Calculated properties

UCu2P2 [P-3m1, trigonal], +2.25% biaxial strain parallel to (10-10), zero out-of-plane strain / GGA-PBEsol (remark: doubtful) / N(E) within ~0.2 eV of EF: 0.871 states/eV per atom / largest atomic spin magnetic moment: 1.767 μ_B / total energy per atom referenced to zero strain: 15.56 meV atom⁻¹; vs lab value: unstrained UCu2P2 (P-3m1): ordered moment = 2 μB (for U)
Sr2Cu3GaSn4 [P-4m2, tetragonal] / PET-MAD-S 1.6 (machine-learned potential) / softest optical mode frequency at q = 0 (negative if unstable): -29.04 1/cm